Calculated properties

Formula & Space group & Case & Theory & Remark & Result & expt. \\
\hline
Pd2ZrSrAs2 & R3m & - & PBEsol & - & theoretical band-gap energy 0.00 eV & - \\
Mo2NbTaP4 & Amm2 & ε_biax = +3% in the (001) plane, all other strains zero & PBE & - & density of states N(E) averaged over approximately E_F ± 0.2 eV 0.532 states/eV per atom; energy relative to the unstrained structure 40.50 meV/atom; mean biaxial stress (tension positive) 13.42 GPa & - \\
Co5Pt3Si8 & Cm & - & r2SCAN & doubtful: it includes the strain energy of another functional's geometry & heat of formation -0.54 eV per atom & - \\
WVSeTe3 & P3m1 & on the lattice of WMoSeTe3 & LDA & doubtful & density of states N(E) averaged over approximately E_F ± 0.2 eV 0.345 states/eV per atom; spin polarization P close to the Fermi level -35.00 % & - \\
MnW & Pm-3m & - & PBEsol & doubtful: it includes the strain energy of another functional's geometry & ΔE relative to Cmmm -15.49 meV/atom & - \\
Fe4CaSb12 skutterudite & - & - & r2SCAN & - & density of states N(E) averaged over approximately E_F ± 0.4 eV 0.365 states/eV per atom; spin polarization P close to the Fermi level -82.46 %; largest atomic spin magnetic moment 0.796 Bohr magnetons & - \\
GaSc3N4 & Fmmm & - & PBEsol & - & ΔE vs. Pmmm order 6.320 meV/atom & - \\
HfTi & P4/mmm & - & PBEsol & - & mean atomic volume 19.2 Å³/atom & - \\
MoCrC2 & P4/mmm & - & PBE & - & mean atomic volume 9.7 Å³/atom & - \\
TaAs (tantalum monoarsenide) & Fm-3m & - & PBE & - & mean atomic volume 18.3 Å³/atom & - \\
4H-carborundum & - & +0.8% uniaxial strain parallel to [1-100] & GW (G0W0@PBE) & - & theoretical band-gap energy 3.03 eV & unstrained SiC (4H, P63mc): band gap = 3.27 eV \\
Ga6In2Te3Se5 & P3m1 & - & vdW-DF-cx & - & hole effective mass (harmonic mean over directions) 0.114 mₑ & - \\
chalcopyrite copper aluminium diselenide & - & - & PBEsol & - & mean atomic volume 21.4 Å³/atom & volume = 21.54 Å³/atom (diffraction) \\
SnCu3 & P-6m2 & - & r2SCAN & - & density of states N(E) averaged over approximately E_F ± 0.2 eV 0.364 states/eV per atom & - \\
Hf3Ge3N8 & R-3m & - & MACE-MPA-0 (machine-learned potential) & - & mean atomic volume 11.9 Å³/atom & - \\
ScB2N3 & Cmcm & - & PET-MAD-S 1.6 (machine-learned potential) & doubtful: it includes the strain energy of another functional's geometry & heat of formation -1.03 eV per atom & - \\
ScGe2SbTe5 & P3m1 & +2% (0001) biaxial strain & LDA & - & theoretical band-gap energy 0.35 eV & - \\
LaKSiS4 & P21/m & -1% uniaxial strain parallel to [100] & PBEsol & - & energy relative to the unstrained structure 0.318 meV/atom; uniaxial stress σ (positive in tension) -0.357 GPa & - \\
MoW & Cmmm & - & PBEsol & - & cell parameter a 3.142 Å; unit-cell parameter b 4.442 Å; lattice constant c 4.454 Å; density 14.95 g/cm3; mean nearest-neighbor separation 2.720 Å; smallest first-neighbour distance of tungsten 2.720 Å & - \\
In2Co3Te2 & R-3m & NSP calculation & BLYP & - & theoretical band-gap energy 0.00 eV & - \\
Mo3TaN4 & P2/m & +1.5% uniaxial strain parallel to [001] & revTPSS & - & density of states N(E) averaged over approximately E_F ± 0.2 eV 0.494 states/eV per atom & - \\
VTi3O8 & Cmmm & -1.2% (001) biaxial strain & PBEsol & - & total magnetic moment per atom 0.08 Bohr magnetons per atom & - \\
C54 titanium disilicide & Fddd & +2% (001) biaxial strain & PBEsol & - & density of states N(E) averaged over approximately E_F ± 0.2 eV 0.371 states/eV per atom & - \\
TiSiN2O & Cc & - & LDA & without LO-TO splitting & top zone-centre optical mode 968 cm^-1 & - \\